Calculated properties

Calculations on an I dopant on a Te site in BeZn3Te4 [I-42m] (1 in 16) with HSE06 yield a calculated widest gap near the Fermi level of 2.500 eV and a calculated gap between filled and empty levels of 0.000 eV. Calculations on a neutral vacancy on the O sublattice (site 2 of 6) in angelellite (Fe4As2O11) (34-atom cell) with HSE06 (remark: not the ground state) yield a calculated widest gap near the Fermi level of 2.377 eV, a calculated gap between filled and empty levels of 2.377 eV, a net spin moment of the cell of 40 μB and a largest spin moment on one atom of 4.151 μB. With ωB97X, we obtain for KTl [Cmce] a calculated widest gap near the Fermi level of 4.141 eV and a calculated gap between filled and empty levels of 4.141 eV. With r2SCAN, we obtain for a neutral Sr vacancy (16-fold site) in Li4Sr3Si2N6 [C2/m] (45-atom cell) (remark: doubtful: the moment doesn't fit the electron count, so bands are partly filled on this k-mesh) a calculated widest gap near the Fermi level of 2.598 eV and a calculated gap between filled and empty levels of 0.000 eV. Calculations on a two-dimensional structure of Mo2SSe2Te with LDA yield a calculated widest gap near the Fermi level of 1.374 eV and a calculated gap between filled and empty levels of 1.374 eV. Calculations on a Mn dopant on an Al site in AlN [F-43m] (1 in 27) with HSE06 (remark: doubtful: differences from other cells or methods may come from unequal k-meshes, smearings or other settings) yield a calculated widest gap near the Fermi level of 1.752 eV and a calculated gap between filled and empty levels of 0.802 eV. As measured, undoped AlN (zincblende, F-43m) has a band gap of 5.4 eV (0 K). With r2SCAN0, we obtain for InMoO4F [C2/m] a calculated widest gap near the Fermi level of 6.660 eV and a calculated gap between filled and empty levels of 6.660 eV. Calculations on a neutral native Al interstitial in Ga4Al2PAs5 [P1] (24-atom cell) with PBEsol yield a calculated widest gap near the Fermi level of 0.219 eV and a calculated gap between filled and empty levels of 0.000 eV. Calculations on orthorhombic BaSi2 with r2SCANh yield a calculated widest gap near the Fermi level of 1.463 eV and a calculated gap between filled and empty levels of 1.463 eV. Measurements on it find a band gap of 1.3 eV (orthorhombic BaSi2 type, 300 K, indirect). With HSE06, we obtain for chalcopyrite ZnGeP2 [I-42d] a calculated widest gap near the Fermi level of 1.926 eV and a calculated gap between filled and empty levels of 1.926 eV. Measurements on it find a band gap of 2.2 eV (chalcopyrite, 0 K, direct). With HISS, we obtain for Sr2Mn2OSe2F2 [I4/mmm] a calculated widest gap near the Fermi level of 3.501 eV, a calculated gap between filled and empty levels of 3.501 eV and a largest spin moment on one atom of 4.295 μB. Calculations on a Se dopant on an I site in AgFeI4 [I-4] (12.5% Se) with HSE06 (remark: not the ground state) yield a calculated widest gap near the Fermi level of 0.454 eV, a calculated gap between filled and empty levels of 0.454 eV, a net spin moment of the cell of 9 μB and a largest spin moment on one atom of 3.802 μB. With HSE06, we obtain for Cd substituting for Lu (site 1 of 2) in LuBi3O6 [R-3] (1 in 4) a calculated widest gap near the Fermi level of 2.973 eV, a calculated gap between filled and empty levels of 0.000 eV, a net spin moment of the cell of 1 μB and a largest spin moment on one atom of 0.053 μB. Calculations on a Te dopant on a Se site (site 2 of 3) in BaSrGeSe4 [P2_1/m] (1 in 16) with HSE06 yield a calculated widest gap near the Fermi level of 2.418 eV and a calculated gap between filled and empty levels of 2.418 eV. Calculations on Y2NiZnO6 [R-3] with PBEsol yield a calculated widest gap near the Fermi level of 1.290 eV and a calculated gap between filled and empty levels of 1.290 eV. With PBEsol, we obtain for a neutral vacancy on the O sublattice in FrInO2 [I-42d] (32-atom cell) a calculated widest gap near the Fermi level of 1.537 eV and a calculated gap between filled and empty levels of 1.537 eV. With HSE06, we obtain for a Sb dopant on a Mg site in wurtzite-derived Mg2PN3 (25% Sb) a calculated widest gap near the Fermi level of 0.575 eV, a calculated gap between filled and empty levels of 0.575 eV and a net spin moment of the cell of 1 μB. Experiment gives undoped Mg2PN3 (Cmc21) an optical gap of 5.0 eV (at an unstated temperature, by diffuse reflectance spectroscopy). Calculations on a Ga dopant on an Al site in Sc4InAlN6 [P2/m] (1 in 4) with RS-DDH yield a calculated widest gap near the Fermi level of 1.827 eV and a calculated gap between filled and empty levels of 1.827 eV. Calculations on BaMgSi [Pnma] with HSE06 yield a calculated widest gap near the Fermi level of 0.387 eV and a calculated gap between filled and empty levels of 0.387 eV. With r2SCAN, we obtain for Sc substituting for Cu in CuC2N3 [Cmcm] (1 in 6) a calculated widest gap near the Fermi level of 0.997 eV. With HSE06, we obtain for TlI-type TlBr a calculated widest gap near the Fermi level of 2.721 eV and a calculated gap between filled and empty levels of 2.721 eV. In experiments on TlBr (CsCl type, Pm-3m), the band gap is 2.68 eV (indirect). With HSE06, we obtain for a neutral Zn vacancy (site 4 of 4) in CdZn4Te5 [Cm] (30-atom cell) a calculated widest gap near the Fermi level of 1.956 eV, a calculated gap between filled and empty levels of 0.000 eV and a largest spin moment on one atom of 0.000 μB. Calculations on a neutral O interstitial in Cd3Se2Te [I-4m2] (30-atom cell) with r2SCAN+D4 yield a calculated widest gap near the Fermi level of 0.806 eV and a calculated gap between filled and empty levels of 0.806 eV. With r2SCAN0, we obtain for a Br dopant on an O site in BaSc2O4 [I4_1/amd] (1 in 16) (remark: doubtful: a hybrid seldom loses a moment, so this one has probably kept a false state from its start) a calculated widest gap near the Fermi level of 4.195 eV, a calculated gap between filled and empty levels of 0.000 eV, a net spin moment of the cell of 0.000 μB and a largest spin moment on one atom of 0.000 μB.